Simulation summary

When the (213) surface of BaAgInSn2 [I4mm] is calculated with r2SCAN, the γ_surf is 0.6 J/m².

When La3O6Y [R-3] is calculated with r2SCAN, harmonic, the lowest zone-center optical phonon frequency from r2SCAN (imaginary modes shown as negative) is 75 cm^-1, the r2SCAN wavenumber of the highest optical mode at Γ excluding the non-analytical term is 557 cm^-1, the lowest r2SCAN phonon frequency at zone-boundary points q = G/2 (negative if imaginary) is 54 cm^-1, the wavenumber of the largest imaginary mode at the r²SCAN level (written as negative, 0 if absent) is 0 cm^-1, the highest frequency in the r²SCAN phonon dispersion is 586 cm^-1 and the mode-averaged phonon frequency ω_avg from the r2SCAN meta-GGA is 269 cm^-1.

When walstromite (BaCa2O9Si3) is calculated with HSE06, the theoretical lowest direct bandgap is 6.58 eV and the theoretical band gap including spin-orbit coupling is 6.58 eV.

We ran G0W0@HSE06 with spin-orbit coupling on As4HgMgSn2 [I-4] and found that its signed inversion gap at the G0W0 level (negative when bands are inverted) is 0.45 eV and its G0W0 class margin is 0.45 eV.

When InSbTe3 [R3m] is calculated with r2SCAN+rVV10, the G is 11 GPa and the Young's modulus is 29.3 GPa.

We ran HSE06 on CdNi2O4 [I41/amd] and found that its highest Γ-point phonon frequency without LO–TO splitting (HSE06) is 711 cm^-1, its IR intensity of the strongest mode (HSE06) is 2100 km/mol per formula unit, its volume-normalized sum of all IR mode intensities calculated with HSE06 is 50.64 km/mol per Å³, its strongest IR line intensity normalized to the sum of all IR intensities, calculated with HSE06 is 54 % and its wavenumber of the most intense infrared band calculated with HSE06 is 542 cm^-1.

We ran r2SCAN+rVV10 on Al2PbTe [I-42d] and found that its largest eigenvalue of κ_lat (r2SCAN, phonon BTE, T = 300 K) is 8.40 W/(m K).

When CN7Ti8 [Fm-3m] is calculated with r2SCAN, the r2SCAN electron-phonon resistivity at 300 K in the lowest-resistivity direction, including any SOC correction is 20.89 μΩ·cm.

When MnO4Sb2 [P4_2/mbc] is calculated with HSE06, the Λ50 at 300 K (phonon BTE, HSE06) is 13.0 nm, the HSE06-BTE ratio of four-phonon to total scattering for heat-conducting modes at T = 300 K is 19.7 % and the ΔκL/κL from natural to isotopically pure composition (HSE06, 300 K) is 0.6 %.

We ran HSE06+D3 on Al2Bi4S9 [P-3c1] and found that its theoretical E_gap is 1.4 eV.

When GaSi2Sb [I-42d] is calculated with r2SCAN+rVV10, the average volume per atom is 24 Å³ per atom.

We ran Boltzmann equation in r2SCAN on MgSe3Zn2 [Cc] and found that its lattice thermal conductivity anisotropy κ_max/κ_min at 300 K (r2SCAN) is 1.15, its κ_lat along the lowest-conductivity axis (T = 300 K, r²SCAN) is 10.68 W/(m K), its mean phonon Γ/ω (r2SCAN, 300 K) is 0.8 % and its average κL at 300 K (BTE, r2SCAN) is 11.44 W/(m K). Experiment gives MgSe3Zn2 (alloy, P63mc) a thermal conductivity of 2.287 W/(m K) (295 K, photopyroelectric calorimetry).

We ran TASK on CdSb2Zn [P2_12_12_1] and found that its theoretical E_gap is 0.6 eV.

We ran r2SCAN on the (110) facet of Hf3Si4Zr2 [P2_1/c] and found that its γ_surf is 2.1 J/m².

We ran r2SCAN on the (010) facet of AuCsSe2Zn [Cmme] (remark: may be polar) and found that its γ_surf is 0.7 J/m².

When Nb4Ru [C2/m] is calculated with G0W0@r2SCAN, the excited-electron lifetime at 2 eV from one-shot GW is 8.3 fs, the single-shot GW inelastic MFP of excited electrons at 2 eV is 3.19 nm, the single-shot GW inelastic MFP of excited electrons at 5 eV is 0.8 nm, the τh at 2 eV (G₀W₀) is 5.4 fs and the hole IMFP at 2 eV (G0W0) is 1.5 nm.

We ran r2SCAN+U on Zn(IO3)2 (zinc iodate) [P2_1] and found that its bulk modulus is 37 GPa. In the lab, it shows a bulk modulus of 21.6 GPa (powder, high-pressure X-ray diffraction).

We ran r2SCAN+rVV10 on BeP2 [I41/amd] and found that its theoretical E_gap is 0.0 eV.

We ran r2SCAN on Na2O2Pd [Immm] and found that its average volume per atom is 13 Å³ per atom.

When sulvanite-type copper tantalum telluride is calculated with HSE06, the theoretical lowest direct bandgap is 2.25 eV and the theoretical band gap including spin-orbit coupling is 1.60 eV.

When MgAl2Te4 [I-4] is calculated with r2SCAN+rVV10, the average volume per atom is 32 Å³ per atom.

When BHf5Sn3 [P6_3/mcm] is calculated with r2SCAN, the calculated density is 11.80 g cm⁻³, the energy above the convex hull of competing phases is -50 meV atom⁻¹, the cohesive energy is 5.90 eV/atom and the density of states at the Fermi level is 0.50 per eV per atom.

We ran Meep, on r2SCAN with the gap of HSE06 on CdO3V [Pnma] and found that its 365 nm extinction ratio as a wire-grid polarizer is 3.1 dB and its wire-grid polarizer transmittance at 365 nm is 87 %.

When the (101) facet of CaSn5Sr2 [Cmcm] is calculated with r2SCAN, the γ_surf is 0.5 J/m².

When Gd5O12Ru2 [C2/m] is calculated with r2SCAN, the calculated density is 7.59 g cm⁻³, the energy above the convex hull of competing phases is -27 meV atom⁻¹ and the cohesive energy is 6.44 eV/atom.

We ran Boltzmann equation in r2SCAN+rVV10 on Y2GaS [Cmcm] (temperature: 300, grain: 1) and found that its mean fractional phonon linewidth at T = 300 K from r²SCAN Boltzmann transport calculations is 1.16 % and its proportion of κL due to wave-like phonon tunnelling at 300 K (Boltzmann equation, r2SCAN) is 1.14 %.

We ran r2SCAN+rVV10 on Al2As4MgSn [I-42m] and found that its largest eigenvalue of κ_lat (r2SCAN, phonon BTE, T = 300 K) is 21.11 W/(m K).

When Mg3RhY [P2_1/m] is calculated with r2SCAN, the r2SCAN square-wire resistivity ρ (w = 8 nm, T = 300 K, any SOC correction included) is 37.4 μΩ·cm, the Drude relaxation time at 300 K (r2SCAN, with any spin-orbit correction) is 16.7 fs, the phonon contribution to the resistivity at 77 K from Ziman's formula with the r2SCAN functional and any spin-orbit coupling (SOC) correction is 3.38 μΩ·cm, the Drude plasma frequency from r2SCAN, SOC-corrected where applicable is 3.80 eV, the relative temperature coefficient of the electron-phonon resistivity, d(ln ρ)/dT, at 300 K is 0.361 % per K and the r2SCAN electrical resistivity anisotropy ratio (max/min, including any SOC correction) is 1.52.

When MgZn7Se8 [F-43m] is calculated with HSE06 with spin-orbit coupling where it matters, at 300 K, the density of states effective mass of holes calculated with the HSE06 hybrid functional is 1.10 m_e.

When Ag2TeO3 (silver tellurite) [P2_1/c] (wavelength: 355, thickness: 2000, diameter: 50, bias: 3, gap: HSE06, bands: semilocal, electron mobility: 40) is calculated with HSE06, with r2SCAN's spin-orbit correction (remark: with an input set by hand), the theoretical band gap energy Eg of the photodiode material is 3.25 eV.

We ran r2SCAN+U on Ag3F6Ni [P2_1/c] and found that its formation energy from the elements is -1.6 eV/atom.

We ran HSE06 on ThTi2O6 (thorium titanate) [C2/c] (remark: without LO-TO splitting) and found that its highest phonon wavenumber at q = 0 (without LO–TO splitting) is 746 cm^-1. In experiments on ThTi2O6 (brannerite (monoclinic), C2/m), the highest zone-centre phonon is 765 cm⁻¹ (ceramic, Raman spectroscopy).